PET-MAD-S 1.6 (machine-learned potential) predicts that HgInPTe [R3m] ((10-10) in-plane biaxial strain of +3%) (remark: without LO-TO splitting) has an ω<sub>max</sub>(Γ) of 285 cm^-1.

LDA gives Li<sub>2</sub>AlInSe<sub>4</sub> [I-4] a calculated smallest valence-to-conduction band gap at the same k-point of 2.176 eV.

r2SCAN gives LiC<sub>2</sub>O<sub>2</sub> [C2/m] ((010) in-plane biaxial strain of +1%) an E<sub>strain</sub> of 0.719 meV/atom and a mean biaxial stress (tension positive) of 1.031 GPa.

HSE06 predicts that AgAlS2 [P3m1] (-1% biaxial strain in the (10-10) plane) has a lattice parameter c of 6.789 Å, a density of 4.546 g cm⁻³, a mean nearest-neighbour distance of 2.397 Å, a smallest first-neighbour distance of sulfur of 2.366 Å, a longest S bond length in the first coordination shell of 2.715 Å and a strain along the (10-10) plane normal of 0.813 %. Measurements on unstrained AgAlS2 (chalcopyrite, I-42d) find a density of 3.94 g/cm³. Measurements on unstrained AgAlS2 (P3m1) find a = 3.5, c = 6.84 Å (diffraction).

vdW-DF3-opt1 gives RuPt [R-3m] a D(E) averaged from about 0.2 eV below to about 0.2 eV above E<sub>F</sub> of 0.972 states/eV per atom and an average band velocity magnitude at E<sub>F</sub> of 5.284 10⁵ m/s.

SevenNet-0 (machine-learned potential) predicts that Ta<sub>5</sub>W [P-3m1] (remark: without LO-TO splitting) has an ω<sub>max</sub>(Γ) of 130 cm^-1.

PBEsol predicts that potassium fluoroselenite [P2<sub>1</sub>/m] (+1.6% axial strain along [100] at fixed cross-section) has an E<sub>strain</sub> of 0.617 meV/atom and a uniaxial stress (+ tensile, − compressive) of 0.651 GPa.

DD-RSH-CAM gives aluminum antimonide (at p = 2 GPa) a calculated energy gap of 1.66 eV. In the lab, AlSb (F-43m) at ambient pressure shows a band gap of 1.6 eV (300 K).

PBEsol predicts that CaLiAs [I4/mmm] has a calculated energy gap of 0.00 eV.

HSE06 predicts that MgHg<sub>3</sub>SeTe<sub>3</sub> [R3m] (in the unit cell of MgCd<sub>3</sub>SeTe<sub>3</sub>) has a calculated smallest valence-to-conduction band gap at the same k-point of 0.434 eV.

r2SCAN+D3(BJ) gives Sn<sub>2</sub>TeSe<sub>5</sub>S [Cm] a volume per atom of 26.5 A^3/atom.

r2SCAN gives HfNb<sub>2</sub>C<sub>3</sub> [P-3m1] (remark: without LO-TO splitting) an ω<sub>max</sub>(Γ) of 677 cm^-1.